C16 Zr2Ni (#140), biaxial ε∥ = -1.6%, (001) plane | MACE-MPA-0 (machine-learned potential) | volume: 18.4 Å^3/atom; vs measured: unstrained Zr2Ni (I4/mcm): volume = 18.32 Å³/atom (diffraction)
Cs2Zn2Cl3Br3 (#187), biaxial ε∥ = +1.2%, (10-10) plane | PBE | volume: 32.5 Å^3/atom